DFT results

LiPbSb (space group P4/nmm)
functional: PET-OMAD-S+D3(BJ) (machine-learned potential)
V/N: 23.6 Å³ per atom

wurtzite CdTe (space group P63mc)
functional: HSE06
V/N: 35.4 Å³ per atom
experiment: CdTe (F-43m): volume 34.01 Å³/atom (diffraction)